Calculated properties

According to PET-OMat-S (machine-learned potential), neutral antisite Mo on the Pd sublattice (Mo_Pd) in MoPd4 (I4/m, tetragonal) (supercell of 30 atoms, under molybdenum-rich conditions) has a formation energy of 0.47 eV.
According to DFT-LDA, In substituting for Mg (13-fold site) in Mg3RhAg2 (P4/mmm) (1 in 12) (remark: doubtful: it includes the strain energy of another functional's geometry) has a ΔE_sub of 0.04 eV.
At the PET-OMAD-S (machine-learned potential) level, Sc2InSe (P63/mmc) shows a stiffness matrix element C44 of 58.16 GPa, a ν_H of 0.273, a longitudinal sound velocity v_l (polycrystalline) of 4.817 km/s, an aggregate shear-wave velocity V_S of 2.694 km/s and a Debye temperature from elastic constants of 319.8 K.
At the r2SCAN+D3(BJ) level, a free-standing 2D crystal of InAlTe3 (R3m, rhombohedral) (2 monolayers) shows a cleavage energy E_cl of 0.34 J/m^2.
According to GGA-PBEsol, the Ca2In3 (100) surface (Fdd2, orthorhombic) (film 10.8 angstroms in thickness) has a work function φ of 3.38 eV.
According to HSE, the ScZr2In3 (100) surface (Cmmm, orthorhombic) (film 6.6 angstroms in thickness) (remark: doubtful: it includes the strain energy of another functional's geometry) has a surface energy γ of 1.30 J/m^2.
According to WC, the Hf6CN5 (010) surface (Cmmm, orthorhombic) (film 6.8 angstroms in thickness) (remark: doubtful) has a mean density of states in a window of roughly ±0.2 eV centred on E_F of 0.202 states/eV per atom.
According to HSE, Ge substituting for P in CsNaPH (P3m1) (25% Ge) has a calculated max. energy gap near E_F of 0.515 eV, a net spin magnetic moment per cell of 1 μ_B and a highest spin moment of any atom of 0.059 μ_B.
According to optPBE-vdW, Pd on the Ni site (Pd_Ni) (site 2 of 2) in CoPt4Ni2Cu (P4mm, tetragonal) (12.5% Pd doping) has a mean density of states in a window of roughly ±0.4 eV centred on E_F of 1.232 states/eV per atom, a spin polarization P close to the Fermi level of -31.21 %, a net spin magnetic moment per cell of 16.51 μ_B and a highest spin moment of any atom of 1.871 μ_B.
At the DD-r2SCANH level, Cu on the Mg site (Cu_Mg) in K2Mg2AsBi (P4mm, tetragonal) (1 in every 8 substituted) shows a calculated max. energy gap near E_F of 0.984 eV and a calculated energy separation between the highest filled and lowest empty states of 0.000 eV.
At the GGA-PBEsol level, hcp Li (P6_3/mmc, hexagonal) shows an atomic volume of 20.2 A^3/atom. Experimentally, it has a volume of 21.34 Å³/atom (78 K, diffraction).
At the DFT-LDA level, Ba3Mg2In7 (R-3m, rhombohedral) (remark: doubtful: it includes the strain energy of another functional's geometry) shows an E_form of -0.46 eV per atom.
At the PBE0 level, a neutral Ga-on-Al antisite (site 2 of 2) in GaAl2N3 (C2/m) (48-atom cell) shows a calculated max. energy gap near E_F of 4.846 eV and a calculated energy separation between the highest filled and lowest empty states of 4.846 eV. When GaAl2N3 (alloy, P63mc) is measured, the band gap is 4.87 eV (film, optical transmittance and reflectance).
At the r²SCAN level, the V3Cr2Al2 (10-11) surface (R-3m, rhombohedral) (film 14.3 angstroms in thickness) (remark: doubtful) shows a work function φ of 4.28 eV.
At the HSE12s level, a neutral vacancy on the In sublattice (V_In) (site 5 of 8) in In8N7As (Pm, monoclinic) (32-atom host supercell) (remark: doubtful: the cell, or its vacuum, may be too small for this result) shows a mean density of states in a window of roughly ±0.4 eV centred on E_F of 0.085 states/eV per atom.
At the HSE level, a neutral vacancy on the Nb sublattice (V_Nb) in BiNbO4 (I4_1/a, tetragonal) (24-atom host supercell) (remark: doubtful: a hybrid seldom loses a moment, so this one has probably kept a false state from its start) shows a calculated max. energy gap near E_F of 1.398 eV, a calculated energy separation between the highest filled and lowest empty states of 0.000 eV, a net spin magnetic moment per cell of 0.000 μ_B and a highest spin moment of any atom of 0.000 μ_B. When undoped BiNbO4 (phase not stated) is measured, the band gap is 2.6 eV.
At the r2SCAN+rVV10 level, the beta-RbCrCl3 (100) surface (film 6.0 angstroms in thickness) (remark: not the ground state) shows a surface energy γ of 0.21 J/m^2.
At the r²SCAN level, Sc on the Ti site (Sc_Ti) (site 1 of 3) in Ti5Sn2 (C2/m, monoclinic) (1 in every 20 substituted) shows a mean density of states in a window of roughly ±0.4 eV centred on E_F of 0.989 states/eV per atom.
At the SCAN+rVV10 level, YNbSi (P4/nmm, tetragonal) shows a mean density of states in a window of roughly ±0.2 eV centred on E_F of 0.994 states/eV per atom.
At the GGA-PBEsol level, Na on the Al site (Na_Al) in NiAs-type AlAs (P6_3/mmc, hexagonal) (2.78% Na doping) shows a mean density of states in a window of roughly ±0.4 eV centred on E_F of 0.288 states/eV per atom.
According to HSE, the VRu3 (111) surface (Pm-3m, cubic) (film 8.7 angstroms in thickness) has a work function φ of 4.67 eV.
According to GGA-PBEsol, Sr3In7Ga4 (P-1, triclinic) has a mean density of states in a window of roughly ±0.4 eV centred on E_F of 0.353 states/eV per atom.
At the r²SCAN level, HfZrTa4Mo2C6 (Pm, monoclinic) shows an average bond length from Hf to its 6 closest atoms of 2.283 Å and an average bond length from Zr to its 6 closest atoms of 2.298 Å.
According to HSE, N substituting for C (site 5 of 7) in Hf2Ta2V3C7 (R3m) (14.3% N) has a mean density of states in a window of roughly ±0.4 eV centred on E_F of 0.268 states/eV per atom.
According to PET-OMat-S (machine-learned potential), HfCoSi2 (Cmcm) has an atomic volume of 14.5 A^3/atom.
According to HLE17, Sb substituting for Te (6-fold site) in La2Te3MoO12 (Pnma) (1 in 12) has a calculated energy separation between the highest filled and lowest empty states of 0.988 eV.
At the vdW-DF-cx level, GaB4P5 (R3m, rhombohedral) shows a mean density of states in a window of roughly ±0.4 eV centred on E_F of 0.084 states/eV per atom.
According to vdW-DF-C09, the Ru2IrCo4 (11-20) surface (R3m, rhombohedral) (film 5.2 angstroms in thickness) has a work function φ of 4.44 eV.
According to GGA-PBEsol, the Au4Sn2Bi3 (010) surface (C2/m, monoclinic) (film 8.4 angstroms in thickness) has a surface energy γ of 0.58 J/m^2.
According to GGA-PBEsol, the Mn3Co5Ni2 (110) surface (P4/mmm, tetragonal) (film 5.2 angstroms in thickness) (remark: not the ground state) has an average nearest-neighbor distance ⟨d_NN⟩ of 2.430 Å, a film thickness (nucleus to nucleus) of 4.156 Å and a shortest nearest-neighbor distance of 2.383 Å.
At the HISS level, the (100) surface of CoPSe (Pca21) (11.0 Å film) shows an ionization potential (IP) of 5.84 eV.
According to HSE, LaAuO (R-3m, rhombohedral) has a unit-cell edge length a of 4.067 Å, a unit cell dimension c of 26.90 Å, a D_calc of 9.099 g cm⁻³, an average nearest-neighbor distance ⟨d_NN⟩ of 2.533 Å and a shortest nearest-neighbor distance of 2.394 Å.